DFT results

formula  space group  system  observed  functional  remark  result
Hf2Co6B  Fm-3m  +0.75% biaxial strain in the (001) plane  -  PBEsol  -  density of states N(E) averaged over approximately EF ± 0.2 eV 0.792 states/eV per atom; spin polarization near the Fermi level -1.56 %; largest single-site spin moment (m_max) 0.414 μB; spin-orbit-induced magnetic anisotropy energy (positive for an easy axis) 0.002 meV per atom; magnetocrystalline anisotropy constant K (K > 0 for an easy axis) 0.027 MJ/m³; mL (most magnetic element) 0.016 μB
Ta2Nb3Ti2  R-3m  -  -  PBEsol  -  density of states N(E) averaged over approximately EF ± 0.2 eV 1.694 states/eV per atom
tetragonal GaFeTi  I4mm, tetragonal  -  -  r²SCAN+SOC  doubtful  density of states N(E) averaged over approximately EF ± 0.2 eV 0.349 states/eV per atom; largest single-site spin moment (m_max) 2.071 μB; maximum absolute local orbital moment 0.041 μB
monoclinic ZrHf2Se4Te2  Cm, monoclinic  -  -  BEEF-vdW  -  density of states N(E) averaged over approximately EF ± 0.2 eV 0.126 states/eV per atom
monoclinic Cu3AsS3Se  Cm, monoclinic  ε_biax = -2.25% in the (010) plane  -  r²SCAN  -  density of states N(E) averaged over approximately EF ± 0.2 eV 0.099 states/eV per atom; strain energy Es 8.992 meV per atom; average in-plane stress (tensile positive) -3.255 GPa
triclinic NiCo3Ti2SiGe3  P1, triclinic  uniaxial strain ∥ [100]: +2%, transverse dimensions constant  -  r²SCAN  -  density of states N(E) averaged over approximately EF ± 0.2 eV 0.729 states/eV per atom; strain energy Es 4.565 meV per atom; axial stress under uniaxial loading (tensile positive) 5.137 GPa
rhombohedral Sn2Fe3  R-3m, rhombohedral  -  ordered moment = 2.1 μB (single crystal, for Fe, 5 K, saturation magnetization per Fe)  r²SCAN  -  density of states N(E) averaged over approximately EF ± 0.2 eV 0.486 states/eV per atom; spin polarization near the Fermi level -22.14 %; largest single-site spin moment (m_max) 2.461 μB
orthorhombic GeSi6C  Amm2, orthorhombic  -  -  MS0  -  density of states N(E) averaged over approximately EF ± 0.2 eV 0.039 states/eV per atom
Pd2AlPb3  Fmm2  on the lattice of Pd2InPb3  -  optB88-vdW  -  density of states N(E) averaged over approximately EF ± 0.2 eV 0.413 states/eV per atom
K2BaIrO5  Immm  at 8 GPa  -  BLYP  -  density of states N(E) averaged over approximately EF ± 0.2 eV 0.612 states/eV per atom
rhombohedral V2Ti3  R-3m, rhombohedral  -  -  PBEsol  -  density of states N(E) averaged over approximately EF ± 0.2 eV 1.578 states/eV per atom
trigonal MoWNbSe6  P3m1, trigonal  -  -  HSE06  -  density of states N(E) averaged over approximately EF ± 0.2 eV 0.247 states/eV per atom
A15 V3Au  Pm-3n  +1.5% biaxial strain in the (111) plane, other dimensions held  -  AM05  -  density of states N(E) averaged over approximately EF ± 0.2 eV 1.842 states/eV per atom
tetragonal Al5Rh2Ta  I4/mmm, tetragonal  under an applied pressure of 6 GPa  -  r²SCAN  -  density of states N(E) averaged over approximately EF ± 0.2 eV 0.151 states/eV per atom; G_Hill 114.6 GPa; E_Hill 286.0 GPa; elastic stiffness coefficient c11 327.0 GPa; elastic stiffness coefficient c12 117.9 GPa; elastic stiffness coefficient c13 131.8 GPa
Mg4IrPtAl2  P-6m2  +1% biaxial strain in the (0001) plane  -  PBEsol  -  density of states N(E) averaged over approximately EF ± 0.2 eV 0.477 states/eV per atom; average in-plane stress (tensile positive) 2.161 GPa
tetragonal SnCuNi2  P4/mmm, tetragonal  fixed Pd2CuSn cell  -  r²SCAN+rVV10  -  density of states N(E) averaged over approximately EF ± 0.2 eV 0.587 states/eV per atom; Fermi-surface average of vF 4.507 10⁵ m/s; largest single-site spin moment (m_max) 0.000 μB
tetragonal RuMo2Ti2  I4/mmm, tetragonal  uniaxial strain ∥ [100]: +2.4%, transverse dimensions constant  -  LDA  -  density of states N(E) averaged over approximately EF ± 0.2 eV 0.514 states/eV per atom
tetragonal Ag2Pd5Mg  I4/mmm, tetragonal  -  -  LDA  -  density of states N(E) averaged over approximately EF ± 0.2 eV 0.774 states/eV per atom
monoclinic InB3P3As  Cm, monoclinic  under an applied pressure of 2 GPa  -  PBEsol  -  density of states N(E) averaged over approximately EF ± 0.2 eV 0.070 states/eV per atom
B2 AlRh  Pm-3m, cubic  ε_biax = -0.75% in the (001) plane  -  r²SCAN  -  density of states N(E) averaged over approximately EF ± 0.2 eV 0.274 states/eV per atom; Fermi-surface average of vF 5.685 10⁵ m/s; strain energy Es 1.791 meV per atom; average in-plane stress (tensile positive) -2.770 GPa
TaO2  I41/amd  -  -  HSE06  -  density of states N(E) averaged over approximately EF ± 0.2 eV 0.172 states/eV per atom
cubic Zn6CuMn  Fm-3m, cubic  -  -  MS-B86bl  not the ground state  density of states N(E) averaged over approximately EF ± 0.2 eV 0.406 states/eV per atom; spin polarization near the Fermi level -31.61 %; largest single-site spin moment (m_max) 3.114 μB
trigonal CuV2  P-3m1, trigonal  -  -  LDA  -  density of states N(E) averaged over approximately EF ± 0.2 eV 1.247 states/eV per atom
orthorhombic NiVNb2  Ama2, orthorhombic  +1.6% axial strain in the [010] direction  -  HSE06  -  density of states N(E) averaged over approximately EF ± 0.2 eV 0.701 states/eV per atom; strain energy Es 2.239 meV per atom; axial stress under uniaxial loading (tensile positive) 3.049 GPa
Ta3TiC2Pb2  P3m1  on the lattice of Ta3TiC2Ge2  -  optB86b-vdW  -  density of states N(E) averaged over approximately EF ± 0.2 eV 0.373 states/eV per atom
cubic GaRhLi2  F-43m, cubic  ε_biax = +1.2% in the (001) plane  -  rev-vdW-DF2  -  density of states N(E) averaged over approximately EF ± 0.2 eV 0.338 states/eV per atom; Fermi-surface average of vF 7.551 10⁵ m/s; strain energy Es 1.206 meV per atom; average in-plane stress (tensile positive) 1.105 GPa
rhombohedral ZnCo3Ti2  R-3m, rhombohedral  -  -  PBEsol  -  density of states N(E) averaged over approximately EF ± 0.2 eV 1.328 states/eV per atom; G_Hill 91.41 GPa; E_Hill 237.9 GPa; elastic stiffness coefficient c11 338.9 GPa; elastic stiffness coefficient c12 120.6 GPa; elastic stiffness coefficient c13 135.4 GPa
AgSnBi  Cm  -  -  r²SCAN  -  density of states N(E) averaged over approximately EF ± 0.2 eV 0.267 states/eV per atom; Fermi-surface average of vF 5.906 10⁵ m/s
tetragonal Cd5S2Se3  I4/mmm, tetragonal  -1.2% axial strain in the [001] direction  -  PBEsol  -  density of states N(E) averaged over approximately EF ± 0.2 eV 0.239 states/eV per atom; strain energy Es 1.255 meV per atom; axial stress under uniaxial loading (tensile positive) -1.377 GPa
orthorhombic Ni3Pd3Fe2  Pmmm, orthorhombic  -  -  mBEEF  -  density of states N(E) averaged over approximately EF ± 0.2 eV 0.572 states/eV per atom; spin polarization near the Fermi level -52.91 %; largest single-site spin moment (m_max) 3.347 μB
orthorhombic GaIr4Mn3  Pmmm, orthorhombic  ε_biax = -1.6% in the (001) plane  -  PBEsol  doubtful  density of states N(E) averaged over approximately EF ± 0.2 eV 0.593 states/eV per atom; spin polarization near the Fermi level 2.88 %; largest single-site spin moment (m_max) 2.838 μB; strain energy Es 9.541 meV per atom; average in-plane stress (tensile positive) -7.373 GPa
YCoAlGa  Cmc21  -  -  WC  -  density of states N(E) averaged over approximately EF ± 0.2 eV 0.773 states/eV per atom